{"formula": "B11 ZrAg", "sg": "P4/nmm", "xc": "DFT-PBEsol", "volume [Å³/atom]": 19, "experiment": "volume 19.85 Å³/atom (diffraction)"}
{"formula": "trigonal PtNiAl3", "sg": "P3m1", "case": "P = 8 GPa", "xc": "DFT (LDA)", "mean density of states in a window of roughly ±0.2 eV centred on EF [states/eV per atom]": 0.196}
{"formula": "tetragonal Sc2Ru3Pd3C2", "sg": "P-4m2", "xc": "DFT-PBE", "volume [Å³/atom]": 14}
{"formula": "orthorhombic Zn5S2Se2Te", "sg": "Imm2", "xc": "GLLB-SC", "remark": "doubtful", "orientationally averaged effective hole mass (harmonic average) [m_0]": 0.425}
{"formula": "tetragonal Sr2TiRuO6", "sg": "I4/m", "case": "+1% (001) biaxial strain", "xc": "DFT-PBE", "lattice constant a [Å]": 5.629, "c [Å]": 7.864, "volumetric mass density [g/cm3]": 5.600, "mean nearest-neighbour (NN) spacing [Å]": 2.119, "minimum first-shell coordination distance d_min of O [Å]": 1.952, "first-shell O bond distance (max.) [Å]": 2.003}
{"formula": "α-LiAlO2", "case": "-1% (0001) biaxial strain", "xc": "DFT-PBE", "lattice constant a [Å]": 2.797, "c [Å]": 14.37, "volumetric mass density [g/cm3]": 3.374, "mean nearest-neighbour (NN) spacing [Å]": 1.966, "minimum first-shell coordination distance d_min of Al [Å]": 1.918, "first-shell Al bond distance (max.) [Å]": 1.918, "experiment": "unstrained LiAlO2 (α, R-3m): a = 2.799, c = 14.18 Å, density 3.4 g/cm³ (theoretical density)"}
{"formula": "trigonal Ge4SiC3", "sg": "P3m1", "xc": "DFT-r2SCAN", "remark": "doubtful", "mean density of states in a window of roughly ±0.2 eV centred on EF [states/eV per atom]": 0.208}
{"formula": "rhombohedral NaIn", "sg": "R-3m", "xc": "MS2", "mean density of states in a window of roughly ±0.2 eV centred on EF [states/eV per atom]": 0.456, "⟨vF⟩ [10⁵ m/s]": 9.163}
{"formula": "rhombohedral Al5B2P7", "sg": "R3m", "xc": "DFT-r2SCAN", "volume [Å³/atom]": 18}
{"formula": "cubic Na2Cd3Te4", "sg": "P-43m", "case": "keeping the Na2Mg3Te4 lattice", "xc": "DFT (LDA)", "remark": "without LO-TO splitting", "maximum zone-center phonon frequency (no LO-TO splitting) [cm-1]": 235}
{"formula": "trigonal TiSiC2", "sg": "P3m1", "case": "ε_[1-100] = -0.8%, uniaxial", "xc": "DFT-PBE", "lattice constant a [Å]": 3.194, "c [Å]": 10.62, "volumetric mass density [g/cm3]": 3.521, "mean nearest-neighbour (NN) spacing [Å]": 1.938, "minimum first-shell coordination distance d_min of Ti [Å]": 1.988, "first-shell Ti bond distance (max.) [Å]": 2.097}
{"formula": "rhombohedral In2GaAlO6", "sg": "R3", "xc": "GW (G₀W₀@PBE)", "calculated smallest valence-to-conduction band gap at the same k-point [eV]": 3.738}